First-principles data

[r2SCAN meta-GGA] ZnBeB2O5 [P21/c]: energy of formation = -2.45 eV/atom
[r2SCAN meta-GGA] ScHoO3 [Pnma]: volume = 12.1 Å³/atom; vs measured: volume 12.26 Å³/atom (diffraction)
[r2SCAN meta-GGA] CdLiPS4 [I-4] (remark: without LO-TO splitting): top optical phonon = 550 cm-1
[r²SCAN, of the electrons alone, at long wavelengths] CaMgN2H2 [P3m1]: refractive index = 2.017, birefringence = 0.163
[PBEsol, with HSE06's band energies] 4H-PbI2 [P6_3mc], carriers: holes: hole mobility from full matrix elements, along the best axis = 24 cm²/(V s), hole mobility in the basal plane = 23 cm²/(V s), hole mobility along c, where the crystal is tetragonal, trigonal or hexagonal = 24 cm²/(V s), weighted hole mobility, the mobility times the density-of-states mass to the power 3/2 = 10 cm²/(V s), momentum relaxation time of holes = 9 fs, size of the Seebeck coefficient with 10¹⁸ holes per cm³, by that model = 420 μV/K
[r2SCAN meta-GGA] Nb6Sr3Si4O26 [P31m]: density = 4.23 g/cm³, energy above competing phases = 17 meV/atom, cohesive energy = 6.58 eV/atom
[r²SCAN+rVV10] Hg6GeSe [P3m1]: width of the hyperbolic range of photon energy = 0.00 eV, chroma C* = 1, lightness L* = 77, redness a* = -1, yellowness b* = -1, least plasma energy over polarisations = 2.73 eV
[rev-vdW-DF2] IBr3Cl2 [C2/c]: volume = 35.0 Å³/atom
[r2SCAN meta-GGA] PdSi3As4 [I-42m]: theoretical band gap = 0.00 eV
[DFT (PBEsol)] Al6Si4Sb [R-3c], wavelength: 350, thickness: 10: least plasma energy over polarisations = 5.66 eV, ratio of the second-greatest to the greatest of the three principal plasma energies = 0.94, reflectance at 350 nm = 86 %, plasmonic quality −ε1/ε2 at 350 nm = 2.79, lightness L* = 95, redness a* = 0.00
[r²SCAN+D4] NbO2I [Pnma]: density = 5.34 g/cm³, energy above competing phases = -18 meV/atom
[DFT-LDA] Bi2AuPt2Te2 [R3m]: volume = 23.9 Å³/atom
[r²SCAN+rVV10] ordered AuBr0.5Cl0.5 [Pmma]: volume = 26.1 Å³/atom
[r2SCAN meta-GGA] Zn3Pa [P6_3/mmc]: volume = 18.3 Å³/atom
[r2SCAN meta-GGA] CaNH2Br [Imma]: net moment = 0.00 μB/atom
[r2SCAN meta-GGA] ZnRh3Sc2 [P-3m1]: spin polarisation of the current, negative for the minority spin = 0.0 %